With r²SCAN, we obtain for VZn₃ [#225] a magnetization M of 0.6 μ_B/atom.
With MGGAC, we obtain for RbRuF₆ [#166] a magnetization M of 0.4 μ_B/atom.
With DFT-LDA, we obtain for CoPdNi₂ [#160] a magnetization M of 0.8 μ_B/atom.
With r²SCAN, we obtain for Mg₃Y₂Mn [#123] (remark: doubtful: it relaxed to a cell whose proportions differ from the given one's by over 8%) a magnetization M of 0.6 μ_B/atom.
Calculations on LuScCu4O8 [I-4] with HSE yield a magnetization M of 0.1 μ_B/atom.
Calculations on wurtzite MnO with GGA-PBEsol (remark: not the ground state) yield a magnetization M of 2.5 μ_B/atom.
Calculations on Pr₂CoCu₃B₄ [#21] with GGA-PBEsol yield a magnetization M of 0.4 μ_B/atom.
With r²SCAN, we obtain for CsCl-type CoSi a magnetization M of 0.5 μ_B/atom.
With HSE, we obtain for CaReF₆ [#148] (-1% biaxial strain parallel to (11-20)) a magnetization M of 0.4 μ_B/atom.
As measured, TiCo2Sn (Fm-3m) has a saturation moment per atom of 0.4925 μB (L2_1 Heusler, 5 K, SQUID magnetometry). With PBEsol+SOC, we obtain for full-Heusler TiCo₂Sn a magnetization M of 0.5 μ_B/atom.
Calculations on Fe₃Cu₄Ga [#123] with HISS (remark: doubtful: the cell isn't fully relaxed) yield a magnetization M of 1.2 μ_B/atom.
Calculations on SrMnGe [#129] (uniaxially strained by +2% along [001]) with GGA-PBEsol yield a magnetization M of 0.7 μ_B/atom.
Measurements on unstrained Fe0.5Ni0.5 (alloy, Fm-3m) find a saturation moment per atom of 1.56 μB (single crystal, 300 K, disordered, volume magnetization). Calculations on L10 NiFe (+1.5% (110) biaxial strain, out-of-plane dimension fixed) with LDA+SOC yield a magnetization M of 1.6 μ_B/atom.
Calculations on PrMn2SiGe [Cmcm] with GGA-PBEsol (remark: doubtful) yield a magnetization M of 1.0 μ_B/atom.
Experiment gives unstrained CoPd3 (phase not stated) a saturation moment per atom of 0.85 μB (extrapolated to 0 K and infinite field, magnetic induction). Calculations on CoPd₃ [#123] (-2% biaxial strain parallel to (001)) with r²SCAN yield a magnetization M of 0.7 μ_B/atom.
Calculations on MnGa2Se4 [I-4] (-3.6% biaxial strain in the (001) plane, other dimensions held) with B3LYP yield a magnetization M of 0.7 μ_B/atom.
With GGA-PBEsol, we obtain for ScMnAsO [#129] (+1% (001) biaxial strain, out-of-plane dimension fixed) a magnetization M of 0.4 μ_B/atom.
When LaCo2P2 (I4/mmm) at ambient pressure is measured, the saturation moment per atom is 0.16 μB. Calculations on ThCr2Si2-type LaCo2P2 [I4/mmm] (at 4 GPa) with GGA-PBEsol yield a magnetization M of 0.2 μ_B/atom.
With PBEsol+SOC, we obtain for Fe₅SiAs [#123] (-3% (001) biaxial strain, out-of-plane dimension fixed) a magnetization M of 1.2 μ_B/atom.
With rVV10, we obtain for MoGaOCl₄ [#5] a magnetization M of 0.1 μ_B/atom.
Calculations on L12 CrPd3 [Pm-3m] (+4.5% shear strain between [110] and [001]) with BLYP (remark: not the ground state) yield a magnetization M of 0.8 μ_B/atom.
Calculations on La2FeAlO6 [I4/m] (+3% biaxial strain in the (001) plane, other dimensions held) with r²SCAN (remark: not the ground state; doubtful: two programs disagree under PBEsol) yield a magnetization M of 0.5 μ_B/atom.
With HSE, we obtain for Sr₂Cr₂OSe₂F₂ [#139] (at a pressure of 12 GPa) a magnetization M of 0.9 μ_B/atom.
Calculations on YMn₂Al₂C [#123] with DFT-LDA yield a magnetization M of 0.3 μ_B/atom.